Computed values

compound & space group & case & observed & method & remark & highest optical phonon frequency at Γ [cm-1] \\
\hline
VSe2 (vanadium(IV) selenide) & - & sheet & - & PET-OMAD-S (machine-learned potential) & without LO-TO splitting & 368 \\
rock-salt LaAs & Fm-3m & -3.6% biaxial strain in the (001) plane & - & DFT-LDA & without LO-TO splitting & 176 \\
Si3C & P-4m2 & +2.4% biaxial strain in the (001) plane & - & Tersoff (force field) & without LO-TO splitting & 828 \\
AlB2-type tantalum diboride & P6/mmm & - & - & r2SCAN meta-GGA & without LO-TO splitting & 817 \\
WSiC2 & P63mc & -1% biaxial strain in the (0001) plane & - & MACE-MPA-0 (machine-learned potential) & without LO-TO splitting & 725 \\
K2PdCl4 (potassium chloropalladite) & P4/mmm & +0.75% biaxial strain in the (001) plane & unstrained K2PdCl4 (P4/mmm): highest zone-centre phonon = 336 cm⁻¹ (vibrational spectroscopy) & r2SCAN meta-GGA & without LO-TO splitting & 321 \\
ordered TiSi0.5Ge0.5 & Immm & - & - & PET-OMAD-S (machine-learned potential) & without LO-TO splitting & 356 \\
ordered HgS0.5Se0.5 & R3m & - & - & DFT (PBEsol) & without LO-TO splitting & 244 \\
InGa3Al2Sb6 & P3m1 & - & - & SevenNet-0 (machine-learned potential) & without LO-TO splitting & 279 \\
YGa2AlN4 & I-4m2 & - & - & PET-OMAD-S (machine-learned potential) & without LO-TO splitting & 703 \\
B2 YZn & - & +2% biaxial strain in the (111) plane & - & DFT (PBEsol) & without LO-TO splitting & 152 \\
InS & I4/mcm & - & InS (Pnnm): highest zone-centre phonon = 317.6 cm⁻¹ (single crystal, 300 K, Raman scattering) & DFT (PBEsol) & without LO-TO splitting & 331 \\
Ta3Nb4C7 & C2/m & - & - & MACE-MPA-0 (machine-learned potential) & without LO-TO splitting & 640 \\
InBiPBr & - & sheet, +1% biaxial strain in its plane & - & MACE-MPA-0 (machine-learned potential) & without LO-TO splitting & 212 \\
CdPbSi2O7 & C2 & - & - & MACE-MPA-0 (machine-learned potential) & without LO-TO splitting & 1038 \\
zinc-blende beryllium selenide & - & - & BeSe (F-43m): highest zone-centre phonon = 501 cm⁻¹ (film, Raman scattering) & DFT (PBEsol) & without LO-TO splitting & 511 \\